First-principles data

With DFT (r2SCAN), we obtain for Fe2AlB2 MAB phase a net moment of 0.60 μB/atom. In experiments on Fe2AlB2 (Cmmm), the saturation moment per atom is 0.5 μB (orthorhombic AlFe2B2 type, powder, SQUID magnetometry).
With DFT (r2SCAN), we obtain for Ni3ZnGa2 [P-3m1] a net moment of 0.00 μB/atom.
With DFT (r2SCAN), we obtain for ZnGe7As2 [I-4m2] a net moment of 0.00 μB/atom.
Calculations on Ni2CuAl [I4/mmm] with DFT (r2SCAN) yield a net moment of 0.00 μB/atom.
Calculations on olivine-type Ca2SiSe4 with HSEsol yield a net moment of 0.00 μB/atom.
Calculations on LaTaO4 [Cmc21] with DFT (r2SCAN) yield a net moment of 0.00 μB/atom.
Calculations on LiGa2SnSb [R3m] with r2SCAN+rVV10 yield a net moment of 0.00 μB/atom.
Calculations on TaNb2N4 [P4/mmm] with DFT-PBEsol yield a net moment of 0.00 μB/atom.